DFT results

crystal  symmetry  case  theory  remark  atomic volume [Å³ per atom]  expt.
ordered Hf0.5Zr1.5Pd  P4mm  under 8 GPa pressure  r2SCAN  -  18.8  -
MnSTe  F-43m  -  TM  doubtful: the cell isn't fully relaxed  18.5  -
Zr4CN3  P2/m  -  r2SCAN+SOC  -  12.3  -
rhombohedral divanadium trioxide  -  (10-10) biaxial strain, ε = -2.4%  PBEsol  doubtful  9.2  unstrained V2O3 (R-3c): volume 9.88 Å³/atom (diffraction)
LiAgZnBr4  I-4  -  SevenNet-l3i5 (machine-learned potential)  -  30.2  -
CdSbO2Cl  P21/m  -  r2SCAN  -  18.2  -
V3Cu  Cmmm  under 20 GPa pressure  PET-OMat-S (machine-learned potential)  -  11.8  -
KB2BiO6  R-3  -  SevenNet-l3i5 (machine-learned potential)  -  14.2  -
Pt4S3Se2Te3  P3m1  -  rVV10  -  23.1  -
TaTi2Al4  I4/mmm  -  optB88-vdW  -  16.3  -
Cs3TaSe2Po2  Fmm2  -  optB88-vdW  -  46.7  -
Hf2PdSi2  Immm  at 3 GPa  HSEsol  -  15.9  -